[r2SCAN] WAl5 in P6322: V/N = 15.1 A^3/atom
[PBE+D3(BJ)] 1T-tin diselenide in P-3m1, +3% uniaxial strain along [1-100]: lowest zone-centre optic mode frequency (negative when imaginary) = 124.3 1/cm
[LDA] GaN in P63/mmc: G_VRH = 62.11 GPa, modulus of elasticity (Hill average) = 171.3 GPa, energy difference ΔE with respect to the wurtzite phase = 581.3 meV per atom, ν_VRH = 0.380; vs expt.: GaN (P63mc): shear modulus 120 GPa (isotropic average), Young's modulus 320 GPa, Poisson's ratio 0.255 (isotropic average of measured elastic constants)
[LDA] ordered In0.5Ga0.5S in P63mc, +3% biaxial strain in the (0001) plane, other dimensions held: electron effective mass m* = 0.13 m₀